* Ba2Pd6GeAs in R-3m, neutral B interstitial, 30-atom cell, from the pure elements: PET-OMAD-S (machine-learned potential) energy of formation 1.24 eV
* H3Sn2PCO3Cl2 in P-1, #2, P-site Si, sublattice concentration 1/4: r2SCAN+rVV10 net spin magnetization integrated over the cell 1.002 Bohr magnetons, largest local spin magnetic moment μ_spin 0.346 Bohr magnetons
* Ba-Au-Sn compound BaAuSn, (11-20) film, roughly 12 Å in thickness, outermost Sn sites occupied by Si: DFT-PBEsol E_vac − EF 3.16 eV
* Cd5S2SeTe2 in Cm, #8, neutral S vacancy (site 1 of 2), supercell size: 30 atoms: GW (G0W0 from r2SCAN) computed width of the largest electronic gap close to EF 1.756 eV, computed occupied-unoccupied gap 1.756 eV
* Sr6GeO8 in Fm-3m: MACE-MPA-0 (machine-learned potential) modulus of rigidity (Hill average) 56.05 GPa, Young's modulus E in the Hill approximation 138.4 GPa, C11 167.4 GPa, C12 46.90 GPa, C44 53.42 GPa, polycrystalline Poisson's ratio ν (Hill average) 0.235
* RbH4VO2F4 in C2/c, #15, neutral F vacancy (site 2 of 2), supercell size: 24 atoms: r2SCAN+D3(BJ) net spin magnetization integrated over the cell 5 Bohr magnetons, largest local spin magnetic moment μ_spin 2.218 Bohr magnetons
* Mg-Sc-Zn compound Mg4ScZn5 in P4/mmm, #123, neutral Sc vacancy, supercell size: 40 atoms: DFT-r2SCAN density of states within about 0.4 eV of the Fermi energy 0.343 states/eV per atom
* CuSrSF in P4/nmm, #129, S-site Bi, sublattice concentration 1/8: HLE16 computed width of the largest electronic gap close to EF 2.019 eV, computed occupied-unoccupied gap 0.000 eV [observed: undoped CuSrSF (P4/nmm): band gap = 3.1 eV]
* Sc4InGaN2 in P-6m2, (11-20) surface, 4.8 Å film: HISS E_vac − EF 3.16 eV
* AlGa7P3As5 in Cm, #8, As-site Te (site 4 of 5), sublattice concentration 1/10: DFT-PBEsol (remark: doubtful) energy of substitution 1.06 eV
* Ca2K2AsP in P4mm, #99: DFT-r2SCAN mixing energy relative to KCaAs and KCaP in the P4/nmm structure 1.485 meV atom⁻¹
* CaZnAsH in R-3m, (11-20) surface, 10.2 Å film: DFT (LDA) (remark: doubtful: it includes the strain energy of another functional's geometry) surface formation energy 0.80 J/m^2
* La-Sc-Co-Pt compound La12Sc6CoPt11 in Amm2, #38: r2SCAN+SOC density of states within about 0.4 eV of the Fermi energy 0.935 states/eV per atom
* Ta-Nb compound Ta11Nb in Cmmm, #65, (010)-oriented surface, 20.9 Å thick: HSEsol E_vac − EF 5.00 eV
* Pd-Au-Ag compound Pd2Au5Ag in Pbam, #55, Ag-site Cd, sublattice concentration 1/4: PET-OMat-S (machine-learned potential) energy of substitution -0.63 eV
* ilmenite TiNiO3, Ti-site Mn, with 25% manganese: PBEsol+U (remark: not the ground state) net spin magnetization integrated over the cell 11 Bohr magnetons, largest local spin magnetic moment μ_spin 3.232 Bohr magnetons